First-principles data

When SmFeSi [P4/nmm] is calculated with PBEsol, the cell parameter a is 4.014 Å, the c-axis length is 6.672 Å, the calculated density is 7.239 g/cm3 and the mean NN distance is 2.513 Å. When it is measured, a = 4.031, c = 6.82 Å (PbFCl type).

We ran r2SCAN on Ga5N2PAs2 [R3m] (-1.6% biaxial strain in the (0001) plane) and found that its cell parameter a is 3.604 Å, its c-axis length is 45.49 Å, its calculated density is 5.428 g/cm3, its mean NN distance is 2.152 Å, its shortest P–neighbor distance in the first coordination shell is 2.279 Å and its maximum first-shell bond length around phosphorus is 2.312 Å.

When Xe [P63/mmc] (at 4 GPa) is calculated with DD-r²SCANH, the calculated smallest direct gap is 9.354 eV. When Xe (Fm-3m) at ambient pressure is measured, the band gap is 9.3 eV (exciton series limit in absorption and reflection).

When manganese aluminum [Pm-3m] is calculated with r2SCAN, the cell parameter a is 3.026 Å, the calculated density is 4.910 g/cm3, the mean NN distance is 2.621 Å, the shortest Mn–neighbor distance in the first coordination shell is 2.621 Å and the maximum first-shell bond length around manganese is 2.621 Å. Experimentally, it has a = 2.98 Å (CsCl type). Experimentally, MnAl (τ (L1_0), P4/mmm) has a density of 5.2 g/cm³.

When Sc4Ru3Pd [I4/mmm] is calculated with PET-MAD-S 1.6 (machine-learned potential), the aggregate shear-wave velocity VS is 2.866 km s⁻¹ and the Debye characteristic temperature from elastic data is 373.2 K.

When ordered Mn2HgSe0.5Te2.5 [Cm] is calculated with r2SCAN, the calculated density is 5.760 g/cm3, the mean NN distance is 2.707 Å, the cell parameter a is 16.60 Å, the b lattice parameter is 4.508 Å, the c-axis length is 10.69 Å and the conventional-cell β is 105.4 degrees.

We ran SevenNet-l3i5 (machine-learned potential) on Rh5PtAl6 [Cmmm] and found that its volume per atom is 13.8 Å³/atom.

We ran r2SCAN on AlSiGe2C3N [Pm] and found that its reciprocal of the direction-averaged inverse hole effective mass is 0.547 m0.

When MnCo3Ga2 [P-3m1] is calculated with MACE-MPA-0 (machine-learned potential), the modulus of rigidity (Hill average) is 88.78 GPa, the Hill Young's modulus EH is 227.4 GPa, the second-order elastic constant C11 is 322.2 GPa, the second-order elastic constant C12 is 113.5 GPa, the second-order elastic constant C13 is 84.91 GPa and the second-order elastic constant C33 is 344.4 GPa.

We ran rVV10 on Ti2Re2S7Te [Pm] (on the lattice of W2Re2S7Te) and found that its electronic density of states near the Fermi level (within about 0.4 eV) is 0.364 states/eV per atom, its modulus of rigidity (Hill average) is 26.61 GPa, its Hill Young's modulus EH is 68.07 GPa and its ν (Hill average) is 0.279.

We ran PBEsol+DMFT on CsMnBr3 [P63/mmc] (+2% biaxial strain in the (0001) plane, other dimensions held) (remark: not the ground state) and found that its maximum dynamically screened moment of a d shell in the paramagnetic state is 4.849 μ_B and its maximum short-time (τ = 0) d-shell moment is 4.864 μ_B.

We ran r2SCAN on Ca2Ir3As4 [P4mm] (uniaxial strain ε = +1.5% along [001]) and found that its strain energy is 1.435 meV/atom and its uniaxial stress σ (positive in tension) is 1.560 GPa.

When dicobalt nitride [P4_2/mnm] is calculated with PET-OMat-S (machine-learned potential), the enthalpy of formation is 0.03 eV atom⁻¹.

When TiNi5Cu2 [I4/mmm] ((001)-plane biaxial strain: -1.6%) is calculated with HSE06, the electronic density of states near the Fermi level (within about 0.2 eV) is 0.284 states/eV per atom, the strain energy is 3.194 meV/atom and the average in-plane stress (σxx + σyy)/2 (tensile > 0) is -2.920 GPa.

When Mo3S2Se4 [Cm] ((001)-plane biaxial strain: +1.5%) is calculated with r²SCAN+D3(BJ), the strain energy is 3.043 meV/atom and the average in-plane stress (σxx + σyy)/2 (tensile > 0) is 1.769 GPa.

When Pd4AuCuSn4 [Pm] (uniaxial strain ε = +2.4% along [010]) is calculated with HSE06, the electronic density of states near the Fermi level (within about 0.2 eV) is 0.262 states/eV per atom, the strain energy is 3.490 meV/atom and the uniaxial stress σ (positive in tension) is 2.487 GPa.

We ran PBEsol on La4Au3Zn [Pmm2] and found that its bulk modulus K is 65 GPa.

We ran OFR2 on CeAu2Si2 [I4/mmm] and found that its enthalpy of formation is -0.60 eV atom⁻¹.

When monoclinic digallium trisulfide ((001)-plane biaxial strain: +1.2%) is calculated with r2SCAN, the strain energy is 1.101 meV/atom and the average in-plane stress (σxx + σyy)/2 (tensile > 0) is 0.842 GPa.

When TiSiO4 [Cmmm] is calculated with LDA, the enthalpy of formation is -3.17 eV atom⁻¹.

When Cu7Si2 [P-3m1] is calculated with PBEsol, the enthalpy of formation is -0.07 eV atom⁻¹.

When CsCl-type cobalt monosilicide [Pm-3m] ((001)-plane biaxial strain: -1.5%) is calculated with r²SCAN+rVV10, the volume per atom is 10.3 Å³/atom.

When Zn9Te2SeC9 [P-62m] is calculated with HSE06, the calculated Eg is 0.00 eV.

When SiNH6F [R3m] (at 0.5 GPa) is calculated with HSE06+D3, the calculated smallest direct gap is 6.611 eV and the median optical transition energy is 12.06 eV.

When NaCuPS4 [I-4] (at the lattice parameters of AgCuPS4) is calculated with PBEsol, the mean NN distance is 2.151 Å and the average distance from the Na site to its 4 nearest neighbors is 2.613 Å.

When SnHg2ZnTe4 [R3m] is calculated with r2SCAN, the calculated Eg is 0.47 eV.

When ZrTa4Mo [Amm2] ((010)-plane biaxial strain: +1.5%) is calculated with CHGNet 0.3.0 (machine-learned potential), the volume per atom is 18.7 Å³/atom.

We ran PBEsol on PbGe2Br6 [C2/m] (remark: doubtful: it relaxed to a cell whose proportions differ from the given one's by over 8%) and found that its effective mass of electrons is 0.60 m0.

When CaMn2O5 [Pmmn] (uniaxial strain ε = +1% along [001]) is calculated with PBEsol, the volume per atom is 10.4 Å³/atom.

When Cu2CdGeSe4 [P1] is calculated with BEEF-vdW, the calculated Eg is 0.00 eV. As measured, Cu2CdGeSe4 (I-42m) has a band gap of 1.29 eV (300 K).

We ran DD-r²SCANH on BaFe2P4O14 [C2/c] (remark: not the ground state) and found that its calculated Eg is 5.20 eV.

We ran LDA on Ti4VIn3 [I4/mmm] (uniaxial strain ε = +3% along [100]) and found that its electronic density of states near the Fermi level (within about 0.2 eV) is 0.669 states/eV per atom.